formula	symmetry	system	method	remark	result	experimental value
Nb₂CSi	Pmmn, no. 59	-	SCAN	-	density of states within about 0.2 eV of the Fermi level 0.557 states/eV per atom	-
NbTaLu₂O₈	Immm, no. 71	+2.4% [001] uniaxial strain	PET-OMAD-S (machine-learned potential)	-	volume 13.2 Å³ per atom	-
W₃Ta	Ama2, no. 40	+0.75% [001] uniaxial strain	PBE	-	calculated band gap 0.00 eV	-
PbGeSe₂	P4mm, no. 99	-	r2SCAN+rVV10	-	calculated band gap 0.21 eV	-
Ga₂InScSe₆	P3̄m1, no. 164	-	PBEsol	doubtful	density of states within about 0.2 eV of the Fermi level 0.288 states/eV per atom	-
Al8P7As	Pmm2	-1% uniaxial strain along [010]	MACE-MPA-0 (machine-learned potential)	-	energy relative to the unstrained cell 0.762 meV/atom; uniaxial stress, positive in tension -1.181 GPa	-
Al₂YLaO₆	R32, no. 155	-	r2SCAN+D3(BJ)	-	volume 10.4 Å³ per atom	-
cubic potassium metaniobate	-	-2.25% biaxial strain parallel to (110)	PBE	-	volume 12.7 Å³ per atom	unstrained KNbO3 (P4mm): volume 12.98 Å³/atom (diffraction)